Computed values

DFT-PBEsol predicts that M-YTaO4 (C2/c) has a theoretical E_gap of 3.9 eV. Experimentally, YTaO4 (C2/c) has a band gap of 5.0 eV (transmittance).
DFT-PBE predicts that Sr2ScNbO6 (Amm2) has a theoretical E_gap of 1.6 eV.
DFT-PBE gives gamma-TiFeH2 (Cmmm) a magnetic moment per atom of 0.1 μB per atom.
vdW-DF gives delta-tantalum nitride a theoretical E_gap of 0.0 eV. In experiments on it, the band gap is 0 eV (NaCl type, a metal, no gap).
DFT-PBE predicts that hexagonal LuNiP (P63/mmc) has a largest local magnetic moment (spin contribution) of 0.000 μ_B.
DFT-PBEsol gives MgTlH3 (Pm-3m) (+3% biaxial strain in the (110) plane, other dimensions held) a theoretical Eg^dir of 2.780 eV.
PBE0@PBE gives KNaTa2O6 (P4/mmm) a theoretical E_gap of 4.6 eV.
DFT (LDA) gives a sheet of CdPSe3 (+4% biaxial strain in its plane) an E_vac − E_VBM of 5.9 eV.
DFT (r2SCAN) predicts that CdSnGe2O7 (C2) (+2% uniaxial strain along [100]) has a mean atomic volume of 13 Å³/atom.
DFT-PBEsol predicts that cubic FePtNi2 (F-43m) (remark: doubtful: a missing or small moment may come from starting with too little spin, or none) has an E_f of 0.2 eV/atom.
DFT (LDA) predicts that orthorhombic Sc2AlN3 (Immm) (biaxially strained by +3% in the (001) plane) (remark: doubtful) has a conduction-band effective mass of 0.30 mₑ.
DFT-PBE predicts that Au3In2Sn (C2/m) has a theoretical E_gap of 0.0 eV.
DFT-PBE gives trigonal Ca2SbI (P3m1) a theoretical E_gap of 1.6 eV.
DFT-PBEsol gives monoclinic ordered CdS0.5Se0.5 (Cm) a directional harmonic mean hole mass ⟨1/mh*⟩⁻¹ of 0.237 mₑ.
DFT (LDA) predicts that rhombohedral ordered Ta0.75Nb0.25C (R-3m) (biaxially strained by +1.5% in the (0001) plane) (remark: doubtful) has an E(ε) − E(0) of 9.262 meV per atom.
DFT (LDA) predicts that hexagonal SnZnS2 (P-6m2) (remark: without LO-TO splitting) has a highest phonon wavenumber at q = 0 (without LO–TO splitting) of 376 cm-1.